trigonal Hg2STe (P3m1, #156), (0001) plane strained biaxially by -2% by PET-MAD-S 1.6 (machine-learned potential) -> V/N 30.0 Å³/atom
Zr2Si (R-3m) by rev-vdW-DF2 -> c13 81.18 GPa, c33 147.7 GPa, c44 71.44 GPa
rhombohedral Cr2O3 (R-3c, #167) by HSE06 -> calculated band gap 4.42 eV; vs lab value: band gap 3.4 eV
rhombohedral Ga5Al2SbAs6 (R3m, #160) by PBEsol -> V/N 23.7 Å³/atom
rhombohedral K2NiS2O6 (R-3m, #166) by r2SCAN -> calculated band gap on the k-point mesh, which may exceed the true gap (0 if below 0.1 eV) 2.89 eV
trigonal Cd3MnAs2I2 (P3m1, #156), under uniaxial strain of +2% in the [1-100] direction by MACE-MPA-0 (machine-learned potential) -> V/N 34.3 Å³/atom
orthorhombic WMo2Si6 (C222, #21), under uniaxial strain of -4.5% in the [010] direction by PBEsol -> lowest Γ-point phonon frequency excluding acoustic modes (imaginary reported as negative) 172.4 cm⁻¹
TiTaO4 (I-4m2), +1% uniaxial strain along [100] by PBE -> density of electronic states g(E) within roughly 0.2 eV on either side of the Fermi level 0.648 states/eV per atom, spin polarization near the Fermi level 87.74 %, largest on-site spin moment 0.657 μB, strain energy -0.237 meV/atom, σ (uniaxial, tension positive) 0.730 GPa
Bi3Se4 (R-3m), +0.8% uniaxial strain along [1-100] by r2SCAN+rVV10 -> density of electronic states g(E) within roughly 0.2 eV on either side of the Fermi level 0.367 states/eV per atom, σ (uniaxial, tension positive) -0.059 GPa
tetragonal Ga2SbAs (P-4m2, #115), (100) plane strained biaxially by +1.5% by LDA -> calculated band gap 0.00 eV; vs lab value: unstrained GaAs0.5Sb0.5 (alloy, F-43m): band gap 0.81 eV
rhombohedral LuCuO2 (R-3m, #166), at 1.5 GPa by AM05 -> V/N 14.3 Å³/atom
rhombohedral AgInTe2 (R3m, #160) by vdW-DF-cx -> V/N 33.7 Å³/atom; vs lab value: AgInTe2 (I-42d): volume 33.02 Å³/atom (diffraction)